Simulation summary

## rock-salt indium(III) antimonide, (001)-plane biaxial strain: +0.5%
LDA results
V/N: 26.6 Å3/atom
measured: unstrained InSb (F-43m): volume 34.12 Å³/atom (diffraction)

## ScGaO3 in R32
r²SCAN results
remark: doubtful: it includes the strain energy of another functional's geometry
heat of formation: -2.93 eV/atom

## Cd₂HgZnSe₄ in Cm
GGA-PBE results
bulk modulus K: 46 GPa

## ZnInAl in P4mm
LDA results
V/N: 19.0 Å3/atom

## MgZn₃S₄ in Cm
GGA-PBE results
calculated density: 3.458 g/cm3
mean NN distance: 2.370 Å
unit cell dimension a: 14.41 Å
b: 3.895 Å
c lattice constant: 6.748 Å
lattice angle β of the conventional cell: 117.9 °

## SrBi₂O₆ in P3̄1m, -1.5% [0001] uniaxial strain
GGA-PBEsol results
static dielectric constant: 11.6

## Bi₂Te₂S, two-dimensional crystal, biaxially strained in plane by +4%
PBE+D4 results
electron band mass: 0.08 m_e

## TiGeSi₂O₈ in Immm, (100)-plane biaxial strain: -1%
r²SCAN results
calculated E_gap: 2.12 eV

## GaS (gallium(II) sulfide) in R3m, +1.2% [0001] uniaxial strain
PBEsol+D3(BJ) results
V/N: 20.7 Å3/atom
measured: unstrained GaS (P63/mmc): volume 21.57 Å³/atom (diffraction)

## ZrTi₃O₈ in C222, (010)-plane biaxial strain: +1.5%
HSE results
calculated E_gap: 3.54 eV

## AgNiAsCl in R3m, (0001)-plane biaxial strain: -0.75%
GGA-PBEsol results
near-Fermi-level density of states (DOS, window half-width ≈ 0.2 eV): 0.645 states/eV per atom
average Fermi velocity: 2.871 10⁵ m/s
E(ε) − E(0): 0.643 meV atom⁻¹
average of the two in-plane principal stresses (tension taken as positive): -0.708 GPa

## Ca2LaTaN4 in I-4m2
WC results
remark: doubtful: it includes the strain energy of another functional's geometry
heat of formation: -1.48 eV/atom

## MoRu11 in R32, +1% uniaxial strain along [1-100]
rVV10 results
near-Fermi-level density of states (DOS, window half-width ≈ 0.4 eV): 0.913 states/eV per atom

## SnC₂SiO₈ in Immm
MACE-MPA-0 (machine-learned potential) results
remark: doubtful: it relaxed to a cell whose proportions differ from the given one's by over 8%; without LO-TO splitting
maximum zone-center phonon frequency (no LO-TO splitting): 1195 1/cm

## AlBN₂ in P6̄m2, pressure: 4 GPa
PBE+D3(BJ) results
remark: without LO-TO splitting
maximum zone-center phonon frequency (no LO-TO splitting): 1256 1/cm

## BiSbBr6, sheet
HSE06@PBE results
EA: 3.88 eV

## inverse trirutile Cr₂WO₆, ferromagnetic (100) planes stacked antiferromagnetically
r²SCAN results
largest on-site spin moment: 2.712 μB
measured: Cr2WO6 (tetragonal, P42/mnm): ordered moment 2.1 μB (for Cr, neutron diffraction)

## Mg2Zn2S3Se in P3m1
GLLB-SC results
hole effective mass mh* harmonically averaged over directions: 0.475 m_e

## V₄InC₃ in P6₃/mmc, (0001)-plane biaxial strain: +4.5%
GGA-PBE results
near-Fermi-level density of states (DOS, window half-width ≈ 0.4 eV): 0.710 states/eV per atom
E(ε) − E(0): 55.50 meV atom⁻¹
average of the two in-plane principal stresses (tension taken as positive): 15.56 GPa

## ZrGeSi2O8 in P2/m, -2% biaxial strain in the (100) plane
r²SCAN results
calculated E_gap: 1.88 eV

## WSe₃ (tungsten triselenide) in Pm3̄m
LDA results
V/N: 28.5 Å3/atom

## TaNbN₂ in P3m1
SCAN results
near-Fermi-level density of states (DOS, window half-width ≈ 0.2 eV): 0.230 states/eV per atom
average Fermi velocity: 3.455 10⁵ m/s

## MoReS₂Se₂ in Cm, -0.8% [010] uniaxial strain
LDA results
calculated E_gap: 0.00 eV

## cubic lead titanium oxide in Pm3̄m
PBE+U results
calculated E_gap: 1.97 eV